Calculated properties

At the LAK level, beta-cobalt monoaluminide shows a volume of 11.5 A^3/atom.

At the MACE-MPA-0 (machine-learned potential) level, Sn6Mn6Mg (space group No. 191) (+1% biaxial strain in the (0001) plane) shows a volume of 18.5 A^3/atom.

According to PET-OMAD-S (machine-learned potential), HfZrTiN3 (space group Imm2) (-1.6% uniaxial strain along [100]) has a volume of 10.8 A^3/atom.

According to DFT-PBE, Al2LuLaO6 (space group No. 164) has a volume of 12.7 A^3/atom.

According to GFN1-xTB (tight binding), In5BN6 (space group No. 157) has a volume of 15.0 A^3/atom.

According to DFT-r2SCAN, wurtzite magnesium telluride (-1% biaxial strain in the (0001) plane) has a volume of 33.3 A^3/atom. Measurements on unstrained MgTe (P63mc) find a volume of 32.42 Å³/atom (diffraction).

At the MACE-MPA-0 (machine-learned potential) level, Zn2Na (space group No. 227) (at 2.5 GPa) shows a volume of 17.9 A^3/atom.

According to PBE+U, Pd3MnRb4F12 (space group No. 65) has a volume of 16.3 A^3/atom.

According to DFT (LDA), Ga5Al3Se8 (space group P3m1) has a volume of 23.6 A^3/atom.

According to DFT (LDA), In2KCl3 (space group No. 71) has a volume of 29.2 A^3/atom.

At the CHGNet 0.3.0+D3(BJ) (machine-learned potential) level, liberite (lithium beryllium silicate) shows a volume of 8.8 A^3/atom. Experimentally, it has a volume of 8.88 Å³/atom (diffraction).

According to EAM (force field), PdPt4 (space group No. 12) (+1% biaxial strain in the (001) plane) has a volume of 15.0 A^3/atom.

According to DFT-PBE, FeSc3BC3 (space group No. 8) has a volume of 11.6 A^3/atom.

At the PET-OMat-S (machine-learned potential) level, SnMn3N (space group No. 166) (at 12 GPa) (remark: doubtful) shows a volume of 11.0 A^3/atom.

At the GFN1-xTB (tight binding) level, ordered Ga0.75Al0.25P (space group No. 115) shows a volume of 22.2 A^3/atom.

According to DFT (LDA), L12 SnPt3 (space group No. 221) has a volume of 15.7 A^3/atom. Measurements on it find a volume of 16.00 Å³/atom (diffraction).

At the PET-OMat-S (machine-learned potential) level, In2Ni9Nb (space group No. 123) shows a volume of 12.8 A^3/atom.

At the DFT-PBE level, Mo3W2Nb (space group No. 35) shows a volume of 16.3 A^3/atom.

At the DFT-PBEsol level, NaBaCeSbO6 (space group F-43m) (-1% uniaxial strain along [111]) shows a volume of 14.7 A^3/atom.

According to PW91, Mg2AsCl (space group No. 160) (+2.25% uniaxial strain along [0001]) has a volume of 27.8 A^3/atom.

According to DFT-r2SCAN, Ta2Nb4AsP5 (space group Imm2) has a volume of 16.2 A^3/atom.

According to SevenNet-l3i5 (machine-learned potential), Co7Mo6 (space group No. 166) (-0.8% biaxial strain in the (0001) plane) has a volume of 12.6 A^3/atom. Experiment gives unstrained Co7Mo6 (R-3m) a volume of 12.90 Å³/atom (diffraction).

At the MACE-MPA-0 (machine-learned potential) level, VTaC2 (space group No. 174) shows a volume of 10.8 A^3/atom.

According to SevenNet-0+D3(BJ) (machine-learned potential), Ga3In3S2Se4 (space group No. 8) (-3% uniaxial strain along [100]) has a volume of 25.8 A^3/atom.